Computed values

monoclinic Cl [No. 14] | HSE06+D3 (remark: doubtful: it relaxed to a cell whose proportions differ from the given one's by over 8%) | calculated smallest direct gap 4.447 eV
triclinic C18H14O2S2 [No. 2] | sX-LDA | calculated smallest direct gap 1.361 eV
cubic PtHfSr2O6 [No. 225], under 10 GPa pressure | r2SCAN | calculated smallest direct gap 2.498 eV
rhombohedral TlKC2O6 [No. 148] | PBEsol+D3(BJ) | calculated smallest direct gap 2.540 eV
tetragonal CBrN [No. 107], under 4 GPa pressure | TASK | calculated smallest direct gap 5.347 eV
rhombohedral InScNa2Cl6 [No. 146] | HSEsol | calculated smallest direct gap 3.644 eV
CS2 [P42/mnm], at 4 GPa | HSE06+D3 | calculated smallest direct gap 3.259 eV
MgCu2F12 [P-4m2] | r2SCAN+D3(BJ) | calculated smallest direct gap 0.490 eV
tetragonal ZnNiC4N4 [No. 132], under 6 GPa pressure | HSE06 | calculated smallest direct gap 4.942 eV
rhombohedral SnAsS3 [No. 148] | r2SCAN+rVV10 | calculated smallest direct gap 1.162 eV
tetragonal TiSr2O3F2 [No. 129] | vdW-DF-C09 | calculated smallest direct gap 3.031 eV
rhombohedral SrBaSeTe [No. 160] | HSE06 | calculated smallest direct gap 2.997 eV
tetragonal Sn4LiNaCl10 [No. 97], under 2 GPa pressure | r2SCAN | calculated smallest direct gap 3.185 eV
MgCd7SeTe7 [Pmm2] | HSE06 | calculated smallest direct gap 1.607 eV
monoclinic InScY2Na4S8 [No. 12], in the Na4Y2ScInSe8 lattice | r2SCAN-L | calculated smallest direct gap 1.352 eV
tetragonal Hg2Cd2MgSe5 [No. 119], +1.6% (001) biaxial strain | r2SCAN | calculated smallest direct gap 0.524 eV
triclinic C18H10Cl2O2S2 [No. 2], under 4 GPa pressure | optB86b-vdW | calculated smallest direct gap 1.145 eV [lab value: C18H10Cl2O2S2 (P-1) at ambient pressure: optical gap = 2.08 eV (295 K, optical spectroscopy)]
tetragonal Mg2Zn3S4Se [No. 119] | HSE06 | calculated smallest direct gap 3.562 eV
orthorhombic GaAlLi2K4P4 [No. 23], under 4 GPa pressure | PBE0 | calculated smallest direct gap 3.542 eV
C15Bi2O15W3 [P-1], at 1.5 GPa | DD-PBE0+SOC | calculated smallest direct gap 2.809 eV
monoclinic SnCd2Se3S [No. 8], +2.4% axial strain in the [001] direction | GLLB-SC | calculated smallest direct gap 2.374 eV
hexagonal YbRbSe2 [No. 194] | PBE0 (remark: 4f levels left out) | calculated smallest direct gap 4.289 eV
chalcopyrite ZnSiP2 [No. 122], -2.4% (110) biaxial strain | HSE06 | calculated smallest direct gap 1.667 eV | hole conductivity effective mass (directional harmonic mean) 0.298 m_e | energy difference ΔE with respect to the unstrained lattice 13.96 meV/atom | mean in-plane stress (negative in compression) -4.974 GPa [lab value: unstrained ZnSiP2 (I-42d): hole mass = 0.4 m_e (300 K, Hall effect); unstrained ZnSiP2 (chalcopyrite, I-42d): smallest direct gap = 2.98 eV (A transition, pseudodirect material)]
monoclinic NbOI3 [No. 5] | HSE06+D3(BJ) | calculated smallest direct gap 1.604 eV